First-principles data

* In5PAs4 in Cm: GFN1-xTB (tight binding) volume 27.8 Å³ per atom
* Sc2GaAlO6 in P-6m2, under biaxial strain of -3% in the (0001) plane: SevenNet-l3i5 (machine-learned potential) energy relative to the unstrained cell 20.58 meV/atom, mean in-plane stress, positive in tension -10.75 GPa
* B2 LuAu in Pm-3m: DFT-PBE density of states within about 0.2 eV of the Fermi level 0.493 states/eV per atom, mean Fermi velocity 7.050 10⁵ m/s, shear modulus (Hill average) 38.08 GPa, Young's modulus (Hill average) 100.7 GPa, elastic constant C11 138.3 GPa, elastic constant C12 72.79 GPa
* GeTi2O6 in C2: DFT-PBEsol calculated band gap 3.75 eV
* Ca3P2 in P-3m1, uniaxially strained by -2% along [11-20]: PBE0 calculated smallest direct gap 3.324 eV
* InCu7O4 in P2/m: MACE-MPA-0 (machine-learned potential) volume 14.2 Å³ per atom
* EuCuC4 in I4/mmm: PBE+U volume 13.8 Å³ per atom
* NbSi4C5 in I-4m2, +1% uniaxial strain along [001]: DFT-PBE lattice constant a 3.128 Å, lattice constant c 23.11 Å, density 3.897 g/cm³, mean distance to the nearest neighbour 1.926 Å, shortest distance from Nb to its first shell of neighbours 2.092 Å, longest distance from Nb to its first shell of neighbours 2.092 Å
* BeGeBi2 in R3m: rSCAN calculated band gap 0.00 eV
* Bi2O3 in Fdd2, under biaxial strain of +1% in the (010) plane: PET-MAD-S 1.6 (machine-learned potential) volume 17.6 Å³ per atom [expt.: unstrained Bi2O3 (P-421c): volume 16.91 Å³/atom (diffraction)]
* Ge3Si3N8 in Pm: SCAN mean electron mass 0.36 electron masses
* AlInO3 in R3c, uniaxially strained by -1.5% along [11-20]: DFT (LDA) lattice constant a 5.103 Å, lattice constant c 13.24 Å, density 6.400 g/cm³, mean distance to the nearest neighbour 1.907 Å, shortest distance from O to its first shell of neighbours 1.858 Å, longest distance from O to its first shell of neighbours 2.275 Å
* GaAl4P5 in Imm2, +0.5% uniaxial strain along [010]: PET-OMat-S+D3(BJ) (machine-learned potential) volume 20.3 Å³ per atom
* GaAl3O6 in R-3, uniaxially strained by -1.5% along [0001]: DFT-PBEsol mean transverse strain 0.227 %
* SnGeN2 in Ima2, under biaxial strain of +3% in the (010) plane: PBE0@PBE calculated band gap 2.22 eV
* normal spinel MgGa2O4, under 6 GPa pressure: DFT-PBEsol static permittivity 9.5 [expt.: MgGa2O4 (spinel, Fd-3m) at ambient pressure: static permittivity 11.7]
* Pd3Au3Sn2 in Pmm2, -2.4% biaxial strain in the (001) plane: r²SCAN+rVV10 density of states within about 0.2 eV of the Fermi level 0.393 states/eV per atom
* PtFe in Pm-3m, keeping the NiFe lattice: DFT (LDA) density of states within about 0.2 eV of the Fermi level 1.317 states/eV per atom, mean Fermi velocity 4.126 10⁵ m/s, spin polarisation near the Fermi level -32.78 %, largest spin moment on one atom 1.845 μB [expt.: unstrained PtFe (CuAuI type, P4/mmm): ordered moment 2.8 μB (for Fe, 300 K, ordered, moment parallel to c, neutron diffraction)]
* K2SnCl6 in Fm-3m, under 1 GPa pressure: DFT-r2SCAN volume 26.5 Å³ per atom [expt.: K2SnCl6 (Fm-3m) at ambient pressure: volume 27.64 Å³/atom (diffraction)]
* Pb2CGe in P-4m2: DFT-r2SCAN (remark: without LO-TO splitting) top optical phonon 431 cm⁻¹
* Sc3Ga2N5 in I4/mmm: DFT-r2SCAN lowest optical phonon at the zone centre (negative if imaginary) -29.57 cm⁻¹
* Cu3CoN in R3m, keeping the Ni3CoN lattice: DFT-PBEsol net moment 0.07 μB per atom
* TiSi4C5 in R3m, under biaxial strain of +2% in the (0001) plane: DFT-PBE mean electron mass 0.83 electron masses
* HfCrN2 in P-3m1: DFT-r2SCAN density of states within about 0.2 eV of the Fermi level 0.260 states/eV per atom, mean Fermi velocity 5.048 10⁵ m/s, spin polarisation near the Fermi level 30.23 %, largest spin moment on one atom 2.535 μB
* PtPd2NiSi4 in Pm, under biaxial strain of -2.4% in the (001) plane: DFT-r2SCAN density of states within about 0.2 eV of the Fermi level 0.288 states/eV per atom
* MgZn3Se4 in Pm: DFT-PBEsol energy of formation -0.79 eV per atom
* GeNiSi in F-43m, on the lattice of CoNiSi: DFT-PBEsol (remark: without LO-TO splitting) top optical phonon 358 cm⁻¹
* Gd3Ag2P4 in Pnnm: PBE+U net moment 2.35 μB per atom
* MgGeN2 in P2_1/c: SevenNet-0 (machine-learned potential) volume 12.6 Å³ per atom
* NiCoO2 in R-3m: DFT-PBEsol (remark: doubtful) density of states within about 0.2 eV of the Fermi level 0.454 states/eV per atom
* GaAlBAs3 in P3m1, under biaxial strain of -0.8% in the (0001) plane: DFT-PBE energy relative to the unstrained cell 1.337 meV/atom, mean in-plane stress, positive in tension -1.333 GPa
* Mg3Zn5O8 in P3m1: DFT-PBE hole mass (harmonic mean over directions) 0.908 m_e